Calculated properties

Zn$_2$SiO$_4$ [Cmmm] by TPSS → volume 9.7 Å³ per atom; vs measured: Zn2SiO4 (R-3): volume = 12.52 Å³/atom (diffraction)
ordered In$_{0.5}$Al$_{2.5}$N$_2$As [R3], +2.4% biaxial strain in the (0001) plane, other dimensions held by r²SCAN → lowest optical phonon at the zone centre (negative if imaginary) 87.15 cm⁻¹, mean electronic relative permittivity 6.463, long-wavelength refractive index (mean over directions) 2.542
VNi$_5$ [P4/mmm] by WC → density of states within about 0.2 eV of the Fermi level 1.484 states/eV per atom, spin polarisation near the Fermi level -48.16 %, largest spin moment on one atom 0.651 μB
ordered Ba$_{0.5}$Ca$_{0.5}$AgAs [P$\bar{3}$m1], -2% biaxial strain in the (11-20) plane by PET-MAD-S 1.6 (machine-learned potential) → volume 24.2 Å³ per atom
ordered Zn$_{0.5}$Cd$_{0.5}$Ga$_2$O$_4$ [F$\bar{4}$3m] by PET-OMat-S (machine-learned potential) → volume 11.4 Å³ per atom
γ′-Ni$_3$Al [Pm$\bar{3}$m], +3.6% biaxial strain in the (110) plane by WC → density of states within about 0.2 eV of the Fermi level 0.988 states/eV per atom, mean Fermi velocity 2.240 10⁵ m/s
ordered K$_{0.5}$Na$_{0.5}$MgAs [P4mm] by HSE06 → electron effective mass 0.16 electron masses
Hg$_3$In$_3$As$_2$PSe$_3$ [Cm], +3% biaxial strain in the (010) plane by r2SCAN+D3(BJ)-ATM → volume 29.1 Å³ per atom
ordered Zn$_{0.5}$Cd$_{0.5}$AlI$_4$ [P1] by r2SCAN+D3(BJ) → formation energy -0.89 eV per atom
ordered YAs$_{0.75}$Sb$_{0.25}$ [Cmmm] by r2SCAN+SOC → density of states within about 0.2 eV of the Fermi level 0.085 states/eV per atom
Sr2HgO2Cl2 [C2/m], +1% biaxial strain in the (001) plane by r²SCAN → lowest optical phonon at the zone centre (negative if imaginary) 41.98 cm⁻¹, mean electronic relative permittivity 3.295, long-wavelength refractive index (mean over directions) 1.815
TiNbAu [P4/nmm] by SCAN → theoretical band gap 0.00 eV
ordered AlP$_{0.6}$As$_{0.4}$ [R3m], +2.4% biaxial strain in the (0001) plane by HSE06 → theoretical band gap 2.07 eV
SrRu$_2$Ga$_3$ [P6/mmm], on the lattice of CaRu2Ga3 by HSE06 → density of states within about 0.2 eV of the Fermi level 0.408 states/eV per atom
ordered Ga$_{0.375}$Al$_{0.625}$Sb [R3m] by PET-OMAD-S (machine-learned potential) → formation energy -0.12 eV per atom
YNi$_3$Cu$_2$ [P6/mmm], +1.5% biaxial strain in the (0001) plane by HSE12s+SOC → theoretical band gap 0.00 eV
CuGaSeS [Cc] by GGA-PBEsol → electron effective mass 0.08 electron masses
InGaAlN$_3$ [P3m1] by GGA-PBEsol → formation energy -0.59 eV per atom
AuAlS$_2$ [C2] by GGA-PBEsol (remark: without LO-TO splitting) → highest zone-center phonon 454 cm⁻¹
AgGeNS [C2/c] by r²SCAN (remark: doubtful) → mean electronic relative permittivity 5.941, long-wavelength refractive index (mean over directions) 2.438
Sn$_7$C [P$\bar{4}$3m] by PET-OMAD-S (machine-learned potential) → longitudinal speed of sound in a polycrystal 3.571 km/s, transverse speed of sound in a polycrystal 1.733 km/s, elastic Debye temperature 188.6 K
Ti$_2$NiAu [P4mm], +1.2% biaxial strain in the (100) plane by MACE-MPA-0 (machine-learned potential) → lowest optical phonon at the zone centre (negative if imaginary) 110.0 cm⁻¹
LiH$_4$WNS$_4$ [I$\bar{4}$] by r2SCAN+rVV10 → volume 16.8 Å³ per atom
Mn2FeZn [P4/mmm] by HSE06 (remark: doubtful: the cell isn't fully relaxed) → theoretical band gap 0.00 eV